Calculations on the (101) surface of Ag2In2TeSe3 (C2) with r²SCAN yield a surface formation energy of 0.35 J/m².
With r²SCAN, we obtain for Tm7TiTa8C16 (P-1) a G-modulus of 183 GPa and a modulus of elasticity in tension of 435 GPa.
Calculations on Zn2GeSiN4 (P2_1) with HSE06 yield a HSE06 Fermi surface complexity factor for electrons of 1, a minimum eigenvalue of the electron effective mass tensor at the HSE06 level of 0.29 m₀, a HSE06 electron effective mass along the heaviest direction of 0.30 m₀, a smallest HSE06-calculated vertical energy difference between the electron band and the next band near the CB edge of 2.38 eV, an assured n-type complexity factor calculated with the HSE06 hybrid functional of 1 and an assured electron density-of-states effective mass (HSE06) of 0.29 m₀.
With r2SCAN+rVV10, we obtain for the neutral I vacancy in SrInI3 (Cmcm) a total magnetic moment change ΔM upon vacancy formation of 1 μB.
Calculations on Pd8InSb2 (C2/m) with r²SCAN yield a volume of 16.7 Å³/atom.
With r²SCAN, we obtain for the (102) face of CsCu4Se3 (P4/mmm) a vacuum work function of 4.26 eV.
With r2SCAN+rVV10, we obtain for the (10-1) face of MgIn2Te2Se2 (C2) a semilocal EA of 4.58 eV and a depth of the valence band maximum below the vacuum level in semilocal DFT of 6.16 eV.
Calculations on epsilon-gallium selenide with r2SCAN+rVV10 yield a G-modulus of 20 GPa and a modulus of elasticity in tension of 49 GPa.
Calculations on the neutral Bi vacancy in Ca4Bi2O9 (P-3c1) (Bi-rich growth conditions) with r²SCAN yield a formation enthalpy of 7.99 eV.
With PBEsol, we obtain for the (130) face of Hf4AlC2 (Cmcm) a vacuum work function of 4.00 eV.
Calculations on TaCuSi (Pnma) with r²SCAN yield a Wulff shape elongation of 1.03, a flatness of the equilibrium crystal shape of 1.03, a largest {hkl} Wulff area fraction of 39 %, a weighted surface energy of the Wulff shape of 2.143 J/m², a formation energy of a 5 nm nanoparticle of -0.184 eV/atom and an ECS sphericity of 0.94.
With r²SCAN, we obtain for HfSn2O6 (Pbcn) a bulk elastic modulus of 199 GPa.
With r2SCAN+rVV10, we obtain for TaV2Te6 (C2/m) a formation energy per atom of -0.45 eV/atom.
Calculations on ScSbS3 (Pnma) with r2SCAN+D4 yield a formation energy per atom of -1.27 eV/atom.
Calculations on Sc2Cu5Ga3 (Cmc2_1) with r²SCAN yield a formation energy per atom of -0.34 eV/atom.
With r²SCAN, we obtain for the (011) surface of Zr2CuAs (P21/m) a surface formation energy of 1.75 J/m².
Calculations on the K interstitial in ZnBe3O4 (I-42m) with r²SCAN (remark: with one Be atom pushed out of its site) yield a V(host + one K atom) − V(host) of 27.6 Å³.
With r²SCAN, we obtain for VB (vanadium monoboride) (Fm-3m) a volume of 9.7 Å³/atom. In the lab, VB (Cmcm) shows a volume of 9.16 Å³/atom (295 K, diffraction).
Calculations on the neutral N vacancy in LiSrN (Pnma) with r²SCAN (remark: unsure) yield a total magnetic moment change ΔM upon vacancy formation of 0.00 μB.
Calculations on La3YO6 (R-3) with HSE06 (remark: without LO-TO splitting) yield a highest-frequency Γ mode without LO–TO splitting of 563 cm⁻¹.
Calculations on BiSb3Se6 (P2_1/m) with r2SCAN+rVV10 yield a bulk elastic modulus of 28 GPa.
Calculations on the Be interstitial in Mn2FeGe3 (Cmmm) with r²SCAN yield a difference in total cell magnetic moment (with minus without one interstitial Be atom) of 3.44 μB.
With r²SCAN, we obtain for the (100) face of ScGaO3 (C2/m) a surface formation energy of 0.68 J/m².
With r2SCAN+U+rVV10, we obtain for AgVP2Se6 (P1) a calculated VBM–CBM gap of 0.67 eV.
With r2SCAN+rVV10, we obtain for hexagonal niobium diboride a G-modulus of 215 GPa and a modulus of elasticity in tension of 521 GPa. Experiment gives it a Young's modulus of 650 GPa (hexagonal).
Calculations on the (11-22) face of CaAcAl (P6_3/mmc) with r²SCAN yield a surface formation energy of 0.91 J/m².
With r²SCAN, we obtain for Ni3In7 (Im-3m) a formation energy per atom of -0.18 eV/atom. In the lab, it shows a formation enthalpy of -176.9 kJ/mol, or -0.1833 eV/atom (298.15 K, experimental value quoted from Schmid).
With r²SCAN, we obtain for the (11-22) surface of CaAcIn (P63/mmc) a surface formation energy of 0.89 J/m².
With LDA, we obtain for the (131) face of LaNi4Si (Cmmm) (treated as non-magnetic) a vacuum work function of 4.04 eV.
With r²SCAN, we obtain for the (211) surface of YNi4In6 (I-42m) (no spin) a surface formation energy of 1.27 J/m².
With r2SCAN+rVV10, we obtain for YCuTe2 (P3m1) a theoretical density of 6.10 g cm⁻³ and a cohesive energy of the solid of 4.42 eV/atom.
With r²SCAN, we obtain for Pr2Ir3Al (P63/mmc) a G-modulus of 62 GPa and a modulus of elasticity in tension of 165 GPa.